Calculations on siderite (FeCO3) (R-3c) with HSE06+D3 (remark: D3 may have made this false) yield a formation energy of -1.6 eV/atom. In the lab, FeCO3 (R-3c) shows a formation enthalpy of -178.7 kcal/mol, or -1.55 eV/atom (siderite, 298 K).
Calculations on Be₄H₂O₉Si₂ (Cmc2₁) with RPBE yield a formation energy of -2.3 eV/atom.
With HSE06+D3, we obtain for cubic RuSe₂ a formation energy of -0.7 eV/atom. Experimentally, it has a formation enthalpy of -170.55 kJ/mol.
Calculations on InCl3 (C2/m) with SCAN yield a formation energy of -1.4 eV/atom. As measured, InCl3 (C2/m) has a formation enthalpy of -540 kJ/mol.
Calculations on AsK₃Nb₂Se₁₁ (Cc) with vdW-DF3-opt2 yield a formation energy of -0.7 eV/atom.
Calculations on AsZn (Pbca) with r2SCAN+rVV10 yield a formation energy of -0.2 eV/atom.
With B3LYP, we obtain for B2 InPd a formation energy of -0.6 eV/atom. In experiments on it, the formation enthalpy is -122.8 kJ/mol (powder, 320 K, liquid-tin solution calorimetry).
With PBE+D3, we obtain for CaSnSiO5 (C2/c) a formation energy of -2.6 eV/atom.
Calculations on ZrCl4 (P2/c) with optB88-vdW yield a formation energy of -2.1 eV/atom. In experiments on it, the formation enthalpy is -233 kcal/mol (298 K).
Calculations on monazite-type O₄SeSr with revPBE yield a formation energy of -1.5 eV/atom. In the lab, O4SeSr (P21/c) shows a formation enthalpy of -1143 kJ/mol (298 K).
With vdW-DF3-opt2, we obtain for NaSmP2S6 (P21/c) a formation energy of -1.0 eV/atom.
With revPBE, we obtain for rutile NiF2 (P42/mnm) a formation energy of -1.6 eV/atom. In experiments on it, the formation enthalpy is -651.4 kJ/mol (298 K).
Calculations on Nowotny–Juza LiNZn with DFT-HSE06 yield a formation energy of -0.3 eV/atom. In experiments on it, the formation enthalpy is -137 kJ/mol (powder, high-temperature oxide melt drop solution calorimetry).
Calculations on Ru2Ge3 (P-4c2) with DFT-PBE yield a formation energy of -0.3 eV/atom.
With r2SCAN0, we obtain for Heusler CuRh₂Sn (Fm-3m) a formation energy of -0.6 eV/atom.
With vdW-DF2, we obtain for CdS₄Tm₂ thiospinel a formation energy of -1.8 eV/atom.
Calculations on gamma-CuTi-type AgTi with PBE+D3 yield a formation energy of -0.1 eV/atom. Experiment gives it a formation enthalpy of -3.199 kJ/mol (powder, direct synthesis calorimetry).
With PBE+D3, we obtain for monoclinic CaO₆Sr₂W a formation energy of -2.9 eV/atom.
With HSE06+D3, we obtain for Ba₂O₁₈Te₃V₄ (C2/c) a formation energy of -2.1 eV/atom.
Calculations on tetragonal BMn₂ with HSEsol yield a formation energy of 0.1 eV/atom. As measured, it has a formation enthalpy of -91.6 kJ/mol, or -0.316 eV/atom (tetragonal, 298 K).
With optB86b-vdW, we obtain for BiGeRbS₄ (P2₁/c) a formation energy of -0.7 eV/atom.
Calculations on tetragonal O₄SrW with revTPSS yield a formation energy of -2.6 eV/atom. In experiments on it, the formation enthalpy is -1639 kJ/mol, or -2.832 eV/atom (298 K, Barin's thermochemical tables).
Calculations on Cs2CdSn3Se8 (P212121) with revPBE+D3 yield a formation energy of -0.6 eV/atom.
With revPBE+D3, we obtain for cubic BaO₃Zr (Pm-3m) a formation energy of -3.3 eV/atom. Measurements on BaO3Zr (Pm-3m) find a formation enthalpy of -1780 kJ/mol (298 K, Barin's thermochemical tables).
With DFT-PBEsol, we obtain for FeHoO₃ (Pnma) a formation energy of -2.5 eV/atom. Experimentally, it has a formation enthalpy of -1389 kJ/mol (compiled experimental thermochemistry).
With PBE+U, we obtain for inverse spinel CuFe₂O₄ (Imma) a formation energy of -1.4 eV/atom. Experimentally, CuFe2O4 (tetragonal, I41/amd) has a formation enthalpy of -969 kJ/mol (298 K).
Calculations on rocksalt AgCl with B3LYP yield a formation energy of -0.6 eV/atom. Experimentally, AgCl (Fm-3m) has a formation enthalpy of -127.07 kJ/mol (298.15 K).
With DFT-r2SCAN, we obtain for HfO₃Pb (Pbam) a formation energy of -2.8 eV/atom.
With HSEsol, we obtain for Pb₃Sc₅ (P6₃/mcm) a formation energy of -0.6 eV/atom. When Pb3Sc5 (P63/mcm) is measured, the formation enthalpy is -490 kJ/mol (give or take 0.03, by direct synthesis calorimetry).
Calculations on Cu₆Sn₅ (C2/c) with rVV10 yield a formation energy of 0.0 eV/atom. In the lab, Cu6Sn5 (C2/c) shows a formation enthalpy of -77.4 kJ/mol (η', 298 K).
Calculations on V4O7 (P-1) with r2SCAN+rVV10 yield a formation energy of -2.7 eV/atom. As measured, it has a formation enthalpy of -631 kcal/mol (298 K).
With optB88-vdW, we obtain for gamma'-CMo (P6₃/mmc) a formation energy of 0.0 eV/atom. In the lab, CMo (phase not stated) shows a formation enthalpy of -2 kcal/mol, or -0.0434 eV/atom (298 K).